Calculated properties

Hf₂WC₃ (I4/mmm) | PBEsol | density: 13.94 g/cc | average nearest-neighbour interatomic distance: 2.210 Å | cell parameter a: 3.193 Å | lattice parameter c: 13.48 Å | average W-site bond length (6 nearest neighbors): 2.234 Å
TiO2(B) (C2/m) | PBEsol | calculated minimum vertical band gap: 2.900 eV [lab value: TiO2 (anatase, I41/amd): smallest direct gap = 3.98 eV (experiment quoted from earlier work)]
BaSnO₂Se (P4/mmm), fixed BaSnO₂S cell | PBE | average nearest-neighbour interatomic distance: 2.393 Å | average Se-site bond length (2 nearest neighbors): 2.531 Å
rock-salt HfC (Fm-3m) | rSCAN | DOS near EF (about ±0.2 eV): 0.120 states/eV per atom